{"formula": "CuInO2", "sg": "#99", "case": "at a pressure of 12 GPa", "xc": "TPSS", "average DOS within approximately ±0.2 eV of the Fermi level [states/eV per atom]": 0.262, "average Fermi velocity [10⁵ m/s]": 6.194}
{"formula": "Nb", "sg": "#229", "xc": "rev-vdW-DF2", "average DOS within approximately ±0.2 eV of the Fermi level [states/eV per atom]": 1.543, "average Fermi velocity [10⁵ m/s]": 5.523, "polarization-averaged intraband plasma energy [eV]": 9.165, "⟨ρλ⟩ (orientational average) [10⁻¹⁶ Ω m²]": 3.926, "observed": "plasma energy 7.91 eV (from infrared Drude fit, optical), product of resistivity and mean free path 3.72 10⁻¹⁶ Ω m² (the material constant of Mayadas et al.)"}
{"formula": "CoNi2Al6", "sg": "I4/mmm", "xc": "DFT-PBEsol", "average DOS within approximately ±0.2 eV of the Fermi level [states/eV per atom]": 0.539}
{"formula": "Ti2SiGe", "sg": "Pmmm", "xc": "DFT (LDA)", "average DOS within approximately ±0.2 eV of the Fermi level [states/eV per atom]": 0.587}
{"formula": "AlWN2", "sg": "#166", "xc": "DFT (LDA)", "average DOS within approximately ±0.2 eV of the Fermi level [states/eV per atom]": 0.247, "average Fermi velocity [10⁵ m/s]": 6.863}
{"formula": "CuS", "sg": "#216", "xc": "SCAN", "average DOS within approximately ±0.2 eV of the Fermi level [states/eV per atom]": 0.799, "average Fermi velocity [10⁵ m/s]": 5.022}
{"formula": "Cr2AsBr2I", "sg": "#25", "xc": "rev-vdW-DF2", "average DOS within approximately ±0.2 eV of the Fermi level [states/eV per atom]": 0.330, "DOS spin polarization near EF [%]": 95.55, "maximum local spin moment [μ_B]": 3.176}
{"formula": "TiWRu2", "sg": "#123", "case": "(001) biaxial strain, ε∥ = -4.5%, ε⊥ = 0", "xc": "DFT-PBEsol", "average DOS within approximately ±0.2 eV of the Fermi level [states/eV per atom]": 0.653, "average Fermi velocity [10⁵ m/s]": 5.225}